When CeAl2 (Fd-3m) is measured, the volume is 21.74 Å³/atom (diffraction). PBEsol, at 300 K with vibrations, on the crystal relaxed again in that gives CeAl2 (cerium dialuminide) [Fd-3m, cubic] a volume of 20.5 Å³/atom.